At the CHGNet 0.3.0 (machine-learned potential) level, In2GaAlP4 (Cm, No. 8) shows a cell volume per atom of 23.1 A^3/atom. According to LDA, demicheleite-(Cl) (BiSCl) (Pnma) (-1% biaxial strain in the (001) plane) has a cell volume per atom of 24.2 A^3/atom. Experiment gives unstrained BiSCl (Pnma) a volume of 25.33 Å³/atom (diffraction).